Simulation summary

optB86b-vdW gives SnAu3 [#139] an electronic DOS in a window of about ±0.2 eV centered on the Fermi energy of 0.272 states/eV per atom and a ⟨v_F⟩ of 9.291 10⁵ m/s.

PBEsol gives UCsO3Br [#11] (uniaxial strain ε = +1% along [010]) an energy difference ΔE with respect to the unstrained lattice of 0.592 meV per atom and a longitudinal stress in uniaxial tension (+) or compression (−) of 0.809 GPa.

MACE-MPA-0 (machine-learned potential) predicts that CuAg2Sr2O2Se2 [#139] has an arithmetic mean of the Voigt and Reuss shear moduli of 31.44 GPa, a Young's modulus (Voigt–Reuss–Hill average) of 80.29 GPa, an elastic stiffness coefficient c11 of 125.2 GPa, an elastic stiffness coefficient c12 of 60.32 GPa, an elastic stiffness coefficient c13 of 37.69 GPa and an elastic stiffness coefficient c33 of 62.95 GPa.

r²SCAN+rVV10 gives Al7Ti2 [#69] an electronic DOS in a window of about ±0.2 eV centered on the Fermi energy of 0.467 states/eV per atom.

PBEsol gives CoNiIn12 [I4/mmm] (-0.75% biaxial strain in the (110) plane) an electronic DOS in a window of about ±0.4 eV centered on the Fermi energy of 0.539 states/eV per atom and a direction-averaged in-plane stress σ_ip (positive for tension) of -0.713 GPa.

SCAN predicts that dicobalt boride (Co2B) [#194] (constrained to the Pt2B lattice) has a net magnetization of 0.9 Bohr magnetons per atom. When Co2B (I4/mcm) is measured, the net moment is 0.54 μB/atom (at a low temperature, by magnetometry, on a single crystal).

r²SCAN predicts that Zn3BeTeS3 [#46] has an optical absorption threshold at 10 per micron of 3.706 eV, a reflectivity at 589 nm of 20.38 %, an index of refraction at 589 nm of 2.646, a 589 nm extinction coefficient of 0.017, an index of refraction at 193 nm of 2.415 and a 193 nm extinction coefficient of 2.421.

PBEsol gives CdZnMg4O6 [#5] a volume per atom of 10 Å³/atom.